Simulation summary

Formula  Space group  Case  lab value  Method  Remark  Result
orthorhombic VRbCl6  Imm2, No. 44  -  -  WC  -  calculated band gap 0.77 eV
MgSc6Cu5  Cmmm  -  -  MACE-MPA-0 (machine-learned potential)  -  lowest optical phonon at the zone centre (negative if imaginary) 42.18 cm⁻¹
monoclinic V2Nb2SrO11  Cm, No. 8  -  band gap 2.01 eV (powder, UV-vis diffuse reflectance)  DD-PBE0  -  calculated widest gap near the Fermi level 4.277 eV; calculated gap between filled and empty levels 4.277 eV
monoclinic SnY4PTe2  P2/m, No. 10  neutral Te vacancy (site 1 of 2), 32-atom cell  -  DFT (r2SCAN)  -  mean outward shift of the defect site's first shell of neighbours 0.030 Å; largest shift of a host atom 0.057 Å
trigonal NbTa2HfN4  P3m1, No. 156  neutral Ta vacancy (site 2 of 2), 32-atom cell  -  hybrid DFT (HSE06)  -  density of states within about 0.4 eV of the Fermi level 0.205 states/eV per atom
β-bismuth orthoniobate  -  -  optical gap 3.36 eV (at an unstated temperature, by diffuse reflectance, on a polycrystal)  r2SCAN+rVV10  -  calculated widest gap near the Fermi level 2.962 eV; calculated gap between filled and empty levels 2.962 eV
LiInSi2O6  C2/c  (001) surface, 10.1 Å film  -  mBEEF  -  electron affinity 4.17 eV
cubic InPt4Ba  F-43m, No. 216  neutral Pt vacancy, 24-atom cell, from the pure elements  -  rMS-RPBEl  doubtful: it includes the strain energy of another functional's geometry  formation energy 1.41 eV